Computed values

FeB-type titanium monosilicide, O_i[0] defect, Si-rich environment, 32 atoms per supercell by GGA-PBEsol => formation energy -1.4 eV
Zn3MgO4 (P3m1) by HSE06@PBE => calculated largest energy gap near the Fermi level 2.966 eV, calculated E_LUMO − E_HOMO 2.966 eV [experiment: Zn3MgO4 (alloy, P63mc): band gap 3.83 eV (film, optical absorption)]
akimotoite (magnesium metasilicate), (10-11) face, film thickness 15.6 Å by rigid-ion Morse (force field) => surface formation energy 1.7 J/m2
Ge3C (P3m1), V_Ge[0] defect (site 6 of 6), 32-site supercell by GFN1-xTB (tight binding) => DOS near E_F (about ±0.4 eV) 0.180 states/eV per atom
bcc Fe (Im-3m), (001) surface, 9.8 Å film by SevenNet-l3i5 (machine-learned potential) => surface formation energy 2.3 J/m2 [experiment: Fe (δ, Im-3m): mean surface energy 1.91 J/m² (at melting point, in argon, zero creep)]
InScN2, slab cut parallel to the (110) plane, ~9 Å thick ({100} of the parent cubic lattice), outermost Sc replaced by Y by HSEsol => calculated lowest direct bandgap 0.980 eV
ZnBa2Sb2 (C2/c), Cd_Zn defect, on 1 of 6 sublattice sites by GGA-PBEsol => unit cell dimension a 9.972 Å, lattice parameter b 14.08 Å, unit-cell parameter c 6.947 Å, ⟨d_NN⟩ (dopant site, 4-fold coordination) 2.864 Å, atomic volume change ΔΩ/Ω_0 1.064 %
SnGeSi4N8 (Pm), Sn_Si[0] defect (site 3 of 4), 28-atom supercell, referenced to the pure elements by PBE+D3(BJ) (remark: doubtful: it includes the strain energy of another functional's geometry) => formation energy 4.1 eV